DFT results

| compound | symmetry | case | lab value | theory | theoretical VBM–CBM gap [eV] |
|---|---|---|---|---|---|
| strontium aluminum niobate (Sr2AlNbO6) | I4/m | +2.4% axial strain along [110] at fixed cross-section | - | AM05 | 2.97 |
| rock-salt SrO | Fm-3m | -1.6% biaxial strain in the (001) plane | unstrained SrO (Fm-3m): band gap = 5.8 eV | DFT (LDA) | 3.04 |
| GaAl2B2N5 | Cm | +1.8% shear strain between [001] and [010] | - | DFT-HSE06 | 4.27 |
| Sr2Au3Si | Pmm2 | - | - | DFT-HSE06 | 0.00 |
| Ta2Mo3N5 | P-6m2 | - | - | DFT-PBEsol | 0.00 |
| Sc2InGaN4 | Cmmm | (100) biaxial strain, ε = +1.2% | - | DFT-HSE06 | 1.32 |
| Ti4AuInN2 | P-6m2 | - | - | DFT-HSE06 | 0.00 |
| Pb5ZnS6 | P-3m1 | on the lattice of Pb5CdS6 | - | MGGAC | 0.74 |
| WAlO4 | C2/m | (001) biaxial strain, ε = +2% | - | DD-r2SCANH | 2.79 |
| cubic Laves phase NaPt2 | - | - | - | r2SCAN+SOC | 0.00 |
| SiP | P-3m1 | - | SiP (Cmc21): band gap = 1.71 eV | r2SCANh | 1.16 |
| PbNbNO2 | I4cm | - | - | SCAN | 1.36 |